When Ge1 Li2 O4 Zn1 [C2/m] is calculated with PBEsol, the unit-cell parameter a is 9.743 angstrom, the lattice constant b is 2.907 angstrom, the c is 5.134 angstrom, the crystallographic density D$_{x}$ is 5.031 g/cm³, the average nearest-neighbor distance is 1.967 angstrom and the cell angle beta (conventional cell) is 101.4 °.
We ran MACE-MPA-0 (machine-learned potential) on Co7 Ge6 Zr4 [Im$\bar{3}$m] (-1.5% uniaxial deformation along [001]) and found that its E$_{strain}$ is 2.180 meV atom⁻¹ and its stress along the uniaxial loading direction (positive for tension) is -3.188 GPa.
We ran PBE+D3(BJ) on S1 Te1 W1 [P$\bar{6}$m2] (+3.6% uniaxial deformation along [11$\bar{2}$0]) and found that its mean atomic volume is 20.9 Å^3/atom.
When Cd5 S3 Se2 [Cm] ((001) in-plane biaxial strain of -1.5%) is calculated with PBE, the harmonic average of the effective mass of holes over crystal directions is 0.232 mₑ, the E$_{strain}$ is 2.320 meV atom⁻¹ and the mean in-plane stress (negative in compression) is -0.908 GPa.
When Cu2Fe2O3 [I41/amd] is calculated with PBE+U, the unit-cell parameter a is 6.091 angstrom and the c is 10.11 angstrom.
We ran r2SCAN on Al3 As2 P1 [Cm] (remark: doubtful: it includes the strain energy of another functional's geometry) and found that its ΔE vs. Imm2 order is 1.674 meV atom⁻¹.
When Co1 Fe2 Mn2 Ni3 [P4mm] is calculated with PBEsol, the largest single-site spin moment (m$_{max}$) is 2.394 Bohr magnetons.
When Pt1 Si2 Ti1 [Pmn2$_{1}$] is calculated with PBEsol, the mean atomic volume is 14.2 Å^3/atom.
Experiment gives GaSb (F-43m) a Knoop hardness of 4.41 GPa, a longitudinal speed of sound of 4.26 km/s (298 K), a transverse speed of sound of 2.52 km/s and a Debye temperature of 266 K (referred to 0 K). Experiment gives GaSb (zincblende, F-43m) a Poisson's ratio of 0.31. When wurtzite GaSb [P63mc] is calculated with PET-MAD-S 1.6+D3(BJ) (machine-learned potential), the C$_{44}$ is 26.42 GPa, the Poisson's ratio (Hill) is 0.246, the Vickers hardness (empirical model) is 4.772 GPa, the polycrystalline P-wave velocity is 4.096 km/s, the polycrystalline shear wave velocity is 2.377 km/s and the Debye temperature from elastic wave velocities is 257.3 K.
In experiments on Mo6CaS8 (R-3), the band gap is 0 eV (Chevrel phase, a metal, no gap). We ran GFN1-xTB (tight binding) on Mo6CaS8 [R-3] and found that its calculated band gap is 0.00 eV.
When Mg2ZnO3 [C2/m] (-0.75% biaxial strain in the (001) plane) is calculated with PBE, the calculated E$_{g}$^dir is 3.123 eV.
We ran PBE on Cu1 Ta1 [P4/mmm] and found that its crystallographic density D$_{x}$ is 13.40 g/cm³, its average nearest-neighbor distance is 2.771 angstrom, its unit-cell parameter a is 2.789 angstrom, its c is 3.894 angstrom and its mean distance d$_{avg}$ of the 14 nearest atoms from the Cu site is 2.937 angstrom.
We ran revPBE+SOC on Mg2Zn2S3Se [P3m1] (+1.6% biaxial strain in the (10-10) plane) and found that its effective mass of electrons is 0.21 mₑ.
We ran PET-OMat-S (machine-learned potential) on ScGa2AlN4 [P-42m] and found that its incompressibility is 160 GPa.
When Pd5PbGa [R3m] is calculated with SevenNet-l3i5 (machine-learned potential) (remark: without LO-TO splitting), the highest-frequency Γ mode without LO–TO splitting is 197 cm-1.
When Si2 Ta1 Zr1 [R$\bar{3}$m] (keeping the TiTaSi$_{2}$ lattice) is calculated with PBE, the density of electronic states g(E) within roughly 0.2 eV on either side of the Fermi level is 0.553 states/eV per atom, the avg. Fermi velocity v$_{F}$ is 4.336 10⁵ m/s, the polarization-averaged intraband plasma energy is 4.559 eV, the Drude ħω_p (ab-plane component) is 4.672 eV, the free-carrier plasma energy in the c direction is 4.323 eV and the ρ × λ (directional average) is 11.88 10⁻¹⁶ Ω m².
We ran HSE06@PBE on Zn4S3O [P-43m] and found that its calculated E$_{g}$^dir is 2.170 eV.
When Nb1 S1 Se1 Ta1 Te2 [P3m1] is calculated with MS2, the calculated band gap is 0.00 eV.
We ran optB86b-vdW on SiC2 [P-3m1] (+0.5% biaxial strain in the (0001) plane) and found that its E$_{strain}$ is 0.777 meV atom⁻¹ and its mean in-plane stress (negative in compression) is 2.753 GPa.
When Al3 Cu4 Ru3 [Pm] (pressurized to 2.5 GPa) is calculated with r2SCAN, the mean atomic volume is 12.7 Å^3/atom.
When L21 Ru$_{2}$TiSn (keeping the Ru$_{2}$FeSn lattice) is calculated with PBEsol, the average nearest-neighbor distance is 2.662 angstrom and the mean distance d$_{avg}$ of the 8 nearest atoms from the Ti site is 2.662 angstrom.
We ran r2SCAN on O8 Ta2 Ti1 Y1 [C2] and found that its mean atomic volume is 11.4 Å^3/atom.
When As2 K1 Mn2 [I4/mmm] is calculated with MACE-MPA-0 (machine-learned potential) (remark: not the ground state; without LO-TO splitting), the highest-frequency Γ mode without LO–TO splitting is 265 cm-1.
In experiments on unstrained O1 Sn1 (P4/nmm), the volume is 17.48 Å³/atom (diffraction). We ran PBE+D3(BJ)+SOC on O1 Sn1 [Pmn2$_{1}$] ((010) in-plane biaxial strain of +1%) (remark: doubtful: it relaxed to a cell whose proportions differ from the given one's by over 8%) and found that its mean atomic volume is 17.8 Å^3/atom.